With DFT-r2SCAN, we obtain for InBAsSb in R3m a formation energy of 0.12 eV/atom.

With HSE06@PBE, we obtain for the indium hafnium oxide In2Hf2O7 in C2/m (cell parameters taken from In2Ge2O7) a computed smallest direct gap of 3.830 eV.

Calculations on delafossite copper aluminum dioxide in R-3m (+2.4% biaxial strain parallel to (0001)) with rigid-ion Morse (force field) yield a volume of 10.3 Å³/atom. In the lab, unstrained CuAlO2 (R-3m) shows a volume of 10.04 Å³/atom (diffraction).

Calculations on PtGe2 in P6/mmm with DFT-r2SCAN yield a density of 11.15 g/cm³, a mean distance to the nearest neighbour of 2.693 Å, a lattice constant a of 4.595 Å, a lattice constant c of 2.772 Å and a shortest distance from Pt to another atom of 2.772 Å.

With HSEsol, we obtain for La2ScAlO6 in R-3 (-1.6% biaxial strain in the (0001) plane) a computed smallest direct gap of 6.068 eV.

Calculations on ordered Sc0.5Ga0.25Al0.25N in C2/m with DFT (LDA) yield a formation energy of -1.65 eV/atom.

Calculations on Ge3S5Se in P3m1 with PBE+D3(BJ) yield a volume of 19.9 Å³/atom.

Calculations on Sn3GeSi2N8 in Pm (+2.4% biaxial strain in the (001) plane) with MACE-MPA-0 (machine-learned potential) yield a volume of 14.2 Å³/atom.

With HSE06@PBE, we obtain for HfSiO4 in I41/amd (+2.4% uniaxial strain along [100]) a computed smallest direct gap of 7.501 eV.

Calculations on MnCo2Ge in Fm-3m with DFT-r2SCAN yield a net magnetic moment of 1.26 μB/atom. As measured, it has a saturation moment per atom of 1.278 μB (saturation magnetisation).

With DFT-r2SCAN, we obtain for the indium aluminum antimonide In2AlSb3 in P3m1 an elastic constant C33 of 92.62 GPa, an elastic constant C44 of 22.81 GPa, a Poisson's ratio (Hill average) of 0.272, a Vickers hardness (empirical estimate) of 3.893 GPa, a longitudinal speed of sound in a polycrystal of 3.972 km/s and a transverse speed of sound in a polycrystal of 2.225 km/s.

Calculations on the vanadium tungsten carbide VWC in Pmn21 (uniaxial strain ε = +1.6% along [100]) with DFT-PBEsol yield a volume of 11.6 Å³/atom.

With B3LYP, we obtain for Cu2CN2 in I4/mmm a computed smallest direct gap of 3.397 eV.

With MS2, we obtain for NbMoCSi in R3m a computed band gap of 0.00 eV.

Calculations on Li2LaIn intermetallic in Fm-3m with MACE-MPA-0 (machine-learned potential) yield a volume of 22.2 Å³/atom.

Calculations on the zirconium tin oxide ZrSnO4 in P-3m1 (-0.75% biaxial strain parallel to (0001)) with DFT (LDA) yield a computed band gap of 2.38 eV.